DFT results

We ran PBEsol on hexagonal lithium iodide and found that its theoretical band gap is 4.31 eV. As measured, LiI (P63mc) has an optical gap of 6.12 eV (film, exciton spectrum). We ran PBE on In6NP3Sb2 in P3m1 (-1.6% uniaxial strain along [1-100]) (remark: doubtful: the k-mesh, or the interpolation on it, may be too coarse) and found that its density of states within about 0.4 eV of the Fermi level is 0.099 states/eV per atom. We ran PBEsol on monoclinic lanthanum manganese aluminum oxide La2MnAlO6 in C2/m, No. 12 and found that its theoretical band gap is 0.00 eV. We ran r2SCAN on CuAl2-type Zr2Rh (-0.75% biaxial strain in the (001) plane) and found that its lowest optical phonon at the zone centre (negative if imaginary) is 91.42 cm⁻¹. When orthorhombic TaRe intermetallic in Cmmm, No. 65 (-0.5% uniaxial strain along [010]) is calculated with PBE, the lowest optical phonon at the zone centre (negative if imaginary) is 135.9 cm⁻¹. We ran PET-OMat-S+D3(BJ) (machine-learned potential) on trigonal Ga1 In5 Se4 Te2 in P3m1, No. 156 (+1% uniaxial strain along [11-20]) and found that its volume is 30.4 Å³ per atom. We ran PBE on L12 FePt3 (remark: not the ground state; without LO-TO splitting) and found that its highest zone-center phonon is 181 cm⁻¹. When BiSbTe3 in Cm is calculated with PBE+D3(BJ), the volume is 32.5 Å³ per atom. We ran PBE on In2NiAg in F-43m and found that its density is 8.778 g/cm³, its mean distance to the nearest neighbour is 2.898 Å, its lattice constant a is 6.693 Å and its mean distance from the In site to its 8 nearest neighbours is 2.898 Å. We ran LDA on NiCo2Sn2 in P3m1 and found that its density is 9.449 g/cm³, its mean distance to the nearest neighbour is 2.435 Å, its lattice constant a is 4.097 Å, its lattice constant c is 5.004 Å and its mean distance from the Sn site to its first shell of neighbours is 2.602 Å. We ran PBE on orthorhombic tantalum niobium sulfide TaNbS5 in Pmn2_1, No. 31 and found that its hole mass (harmonic mean over directions) is 0.984 m_e. We ran PBE on an atomically thin sheet of titanium tin sulfide TiSnS4 (remark: without LO-TO splitting) and found that its highest zone-center phonon is 358 cm⁻¹. We ran PBE on Mn2NiHgAl4 in Pmmm and found that its formation energy is -0.15 eV per atom. We ran PBEsol on monoclinic manganese iron boride MnFeB8 in P2/m, No. 10 and found that its formation energy is -0.28 eV per atom. We ran PBE on orthorhombic CoAg2Ni intermetallic in Pmm2, No. 25 (at 12 GPa) and found that its density of states within about 0.2 eV of the Fermi level is 0.986 states/eV per atom, its spin polarisation near the Fermi level is -65.40 % and its largest spin moment on one atom is 1.705 μB. We ran PET-OMAD-S (machine-learned potential) on orthorhombic Ag2 Br1 Cl3 Na2 in Pmm2, No. 25 and found that its volume is 21.9 Å³ per atom.